First-principles data

With r2SCAN+D3(BJ), we obtain for TaSe₂ (R3̄m, No. 166) a density of states within about 0.2 eV of the Fermi level of 0.531 states/eV per atom and a mean Fermi velocity of 5.050 10⁵ m/s.

With MACE-MPA-0 (machine-learned potential), we obtain for Y₂Ir₃Cu (R3̄m, No. 166) (remark: without LO-TO splitting) a top optical phonon of 228 cm⁻¹.

Calculations on face-centered cubic Ag with SCC-DFTB (tight binding) yield a volume of 19.3 Å³ per atom. When it is measured, the volume is 17.06 Å³/atom (diffraction).

Calculations on Ga₅PAs₂Sb₂ (Imm2, No. 44) with HSE06 yield a computed band gap of 0.93 eV.

With PBEsol, we obtain for Ru₃Cu₂Al₅ (P4/mmm, No. 123) a computed band gap of 0.00 eV.

With HSE12s, we obtain for FeAlO4 (P21/c) (remark: not the ground state) a volume of 8.9 Å³ per atom.

Calculations on ThCdNAs (R-3m) (-0.75% uniaxial strain along [11-20]) with HSE06 yield a volume of 20.8 Å³ per atom.

With HISS, we obtain for Ta4NbTiC3 (P3m1) a computed band gap of 0.00 eV.

With HSE06, we obtain for PdAg5 (P2/m) a density of states within about 0.4 eV of the Fermi level of 0.219 states/eV per atom.

Calculations on K₄SSe (R3̄m, No. 166) with PBEsol yield a bulk modulus of 19 GPa.

With PET-MAD-S 1.6 (machine-learned potential), we obtain for CsLiHgTe2 (Cmme) a volume of 37.0 Å³ per atom.

With DD-r2SCANH, we obtain for CaAl₂S₄ (R3̄m, No. 166) a computed smallest direct gap of 3.670 eV. Measurements on CaAl2S4 (Fddd) find a band gap of 4.63 eV (single crystal, 300 K, optical energy gap).

With MACE-MPA-0 (machine-learned potential), we obtain for Nb₄Rh₄Ga₂BiSb (I4̄, No. 82) an energy of formation of -0.34 eV per atom.

Calculations on PdNiGe₂Si₂ (R3̄m, No. 166) with SevenNet-0 (machine-learned potential) (remark: doubtful: it relaxed to a cell whose proportions differ from the given one's by over 8%) yield a volume of 15.7 Å³ per atom.

Calculations on TiGaSi (Cmcm, No. 63) (under biaxial strain of -1.2% in the (001) plane) with HSE06 yield a density of states within about 0.2 eV of the Fermi level of 0.334 states/eV per atom, an energy relative to the unstrained cell of 3.639 meV/atom and a mean in-plane stress, positive in tension of -3.285 GPa.

With HSE06, we obtain for Ta₂O₅ (C2/m, No. 12) (remark: doubtful: a label or description may not fit the structure that was computed) a computed band gap of 4.71 eV. When Ta2O5 (phase not stated) is measured, the band gap is 4.0 eV.

With PBEsol, we obtain for CaNi2Si2N (I4/mmm) (remark: without LO-TO splitting) a top optical phonon of 964 cm⁻¹.

Calculations on YAgHfS₄ (Imma, No. 74) with HISS yield a computed band gap of 2.10 eV.

With r2SCAN, we obtain for Ca₅TeSe₄ (Immm, No. 71) (1 GPa) a lattice constant a of 4.225 Å, a lattice constant b of 6.004 Å, a lattice constant c of 21.18 Å, a density of 3.980 g/cm³, a mean distance to the nearest neighbour of 2.952 Å and a shortest distance from Te to its first shell of neighbours of 3.002 Å.

With SevenNet-l3i5 (machine-learned potential), we obtain for Ir5Rh3 (P4/mmm) a lowest optical phonon at the zone centre (negative if imaginary) of 52.48 cm⁻¹.

Calculations on CdCl₂ (P3m1, No. 156) with HSE06+D3(BJ) yield a computed smallest direct gap of 5.058 eV. In the lab, CdCl2 (R-3m) shows a band gap of 6.4 eV (single crystal, near-normal-incidence reflectance).

With PBEsol, we obtain for HfZr₂VN₄ (P2/m, No. 10) (constrained to the HfZr₂TaN₄ lattice) a density of states within about 0.2 eV of the Fermi level of 0.406 states/eV per atom, a spin polarisation near the Fermi level of 6.34 % and a largest spin moment on one atom of 1.162 μB.

With SCAN, we obtain for Ga2AlP2As (I-4m2) a volume of 21.2 Å³ per atom.

With r2SCAN+D3(BJ)-ATM, we obtain for Ag2SiS3 (Cmc21) a hole mass (harmonic mean over directions) of 1.033 m_e.

Calculations on InAl₃N₂P₂ (Cm, No. 8) (constrained to the InAl₃N₂As₂ lattice) with HSE06 (remark: doubtful) yield a computed band gap of 0.28 eV.

With PBEsol, we obtain for C15 ZrCr₂ (Fd3̄m, No. 227) (remark: without LO-TO splitting) a top optical phonon of 348 cm⁻¹.

With EAM (force field), we obtain for AlMo₄ (I4/m, No. 87) a lowest optical phonon at the zone centre (negative if imaginary) of 146.5 cm⁻¹.

Calculations on HfCr₂SiC₄ (P3m1, No. 156) with SevenNet-l3i5 (machine-learned potential) yield a lowest optical phonon at the zone centre (negative if imaginary) of 51.09 cm⁻¹.

With vdW-DF-C09, we obtain for LaLu₃O₆ (R3, No. 146) (constrained to the LaY₃O₆ lattice) a computed smallest direct gap of 3.832 eV.

Calculations on Zn₃SiGe₂P₆ (C2, No. 5) with LDA yield a hole mass (harmonic mean over directions) of 0.199 m_e and an energy of mixing from ZnGeP2 and ZnSiP2 in the P-4m2 structure of -0.488 meV/atom.

Calculations on SnGe₇C₄ (C2, No. 5) with r2SCAN yield an energy of formation of 0.59 eV per atom.

Calculations on Si₂CGe (P4̄m2, No. 115) (-0.5% [100] uniaxial strain) with GFN1-xTB (tight binding) yield a volume of 16.2 Å³ per atom.